Experimentally, MnSO4 (Cmcm) has a volume of 12.09 Å³/atom (diffraction).
Q: What does LAK give for MnSO4 (Cmcm)?
A: The cell volume per atom is 12 Å³ per atom.

Measurements on FeSO4·H2O (C2/c) find a = 7.086, b = 7.55 Å (295 K, synchrotron powder X-ray diffraction, on the paper's own axes).
Task: estimate the vdW-DF2 result for szomolnokite (FeSO4·H2O).
Answer: a-axis length 7.213 Å, lattice constant b 7.704 Å, c lattice constant 7.791 Å and lattice angle β 115.99 deg

Experiment gives YH2 (Fm-3m) a volume of 12.02 Å³/atom (diffraction).
Task: estimate the B3LYP result for fcc YH2.
Answer: cell volume per atom 12 Å³ per atom

Experiment gives Rb2S (Fm-3m) a formation enthalpy of -83.2 kcal/mol, or -1.2 eV/atom (298 K).
Task: estimate the LAK result for antifluorite Rb2S.
Answer: E_f -1.2 eV/atom

Experimentally, BaZnOS (Cmcm) has a volume of 19.47 Å³/atom (240 K, diffraction).
Q: What does revPBE+D3 give for BaZnOS (Cmcm)?
A: The cell volume per atom is 19 Å³ per atom.

When Tm2S3 (Ia-3) is measured, the volume is 24.35 Å³/atom (diffraction).
Q: What does HSE06 give for Tm2S3 (Ia-3)?
A: The cell volume per atom is 24 Å³ per atom.

Task: estimate the HSE06 result for LaAl (Cmcm).
Answer: E_f -0.5 eV/atom

Q: What does revPBE give for Li2GeO3 (Cmc2_1)?
A: The E_f is -1.9 eV/atom.

Task: estimate the r2SCAN+D4 result for NiPS3 (C2/m).
Answer: E_f -0.4 eV/atom

Task: estimate the r²SCAN result for CrAg2O4 (Pnma).
Answer: cohesive energy 4.11 eV/atom

In the lab, AgCl (Fm-3m) shows a = 5.55 Å.
Task: estimate the HSEsol result for B1 AgCl.
Answer: a-axis length 5.483 Å

When CsSmCdSe3 (Cmcm) is measured, a = 4.3, b = 15.779, c = 11.201 Å (153 K, diffraction, on the paper's own axes).
Q: What does MS2 give for CsSmCdSe3 (Cmcm)?
A: The a-axis length is 4.309 Å, the lattice constant b is 16.126 Å and the c lattice constant is 11.198 Å.

Experimentally, NaNiO2 (C2/m) has a bulk modulus of 119.6 GPa (monoclinic Jahn-Teller distorted layered, 290 K, high-pressure neutron powder diffraction).
Q: What does PET-OMat, Reuss's bound at 300 K, on a structure that the potential relaxed and DFT didn't give for O'3-NaNiO2 (C2/m)?
A: The B0 is 87 GPa.

Q: What does r²SCAN give for kyawthuite (BiSbO4) (C2/c) (on the r2SCAN+D4 structure) (remark: of the electrons alone, at long wavelengths)?
A: The optical index n is 2.23 and the optical anisotropy Δn is 0.106.

Measurements on ScN (Fm-3m) find a formation enthalpy of -297.9 kJ/mol, or -1.544 eV/atom (NaCl type, 298 K).
Task: estimate the LAK result for B1 ScN.
Answer: E_f -2.1 eV/atom

Measurements on KInTe2O6 (Pnma) find a = 13.304, b = 5.834, c = 8.251 Å (298 K, diffraction, on the paper's own axes).
Task: estimate the SCAN result for KInTe2O6 (Pnma).
Answer: a-axis length 13.302 Å, lattice constant b 5.848 Å and c lattice constant 8.257 Å

Measurements on BeSe (F-43m) find a smallest direct gap of 5.5 eV (zincblende, direct gap at zone centre).
Task: estimate the G0W0 from r2SCAN result for B3 BeSe (on the r2SCAN structure).
Answer: calculated direct band gap 6.14 eV

In experiments on Mn5Si3 (P63/mcm), a = 6.912, c = 4.81 Å (hexagonal).
Task: estimate the SCAN result for hexagonal Mn5Si3 (P63/mcm).
Answer: a-axis length 6.928 Å and c lattice constant 4.813 Å

Experiment gives ZnS (F-43m) a highest zone-centre phonon of 277 cm⁻¹ (Raman scattering at room temperature).
Task: estimate the r²SCAN result for cubic ZnS (remark: without LO-TO splitting).
Answer: highest optical phonon frequency at Γ 273 cm-1

In experiments on Cr2MgO4 (Cmcm), a = 2.851, b = 9.489, c = 9.679 Å (powder, X-ray diffraction, on the paper's own axes).
Q: What does PBE0 give for CaTi2O4-type Cr2MgO4?
A: The a-axis length is 2.845 Å, the lattice constant b is 9.474 Å and the c lattice constant is 9.653 Å.

Measurements on Cr2ZnS4 (Fd-3m) find a = 9.92 Å (spinel).
Q: What does RPBE give for thiospinel Cr2ZnS4?
A: The a-axis length is 10.130 Å.

Measurements on CdSO4 (Pmn21) find a formation enthalpy of -935 kJ/mol (298 K).
Q: What does r²SCAN give for α-CdSO4 (Pmn2_1)?
A: The E_f is -1.5 eV/atom.

In the lab, TiB (Pnma) shows a formation enthalpy of -160 kJ/mol, or -0.829 eV/atom (298 K).
Task: estimate the RPA result for TiB (Pnma) (on the r2SCAN structure) (remark: from hcp Ti).
Answer: E_f -0.8 eV/atom

In experiments on MgBaF4 (Cmc21), a = 4.124, b = 14.501, c = 5.817 Å (200 K, diffraction, on the paper's own axes).
Task: estimate the RPBE result for MgBaF4 (Cmc2_1).
Answer: a-axis length 4.204 Å, lattice constant b 15.344 Å and c lattice constant 6.009 Å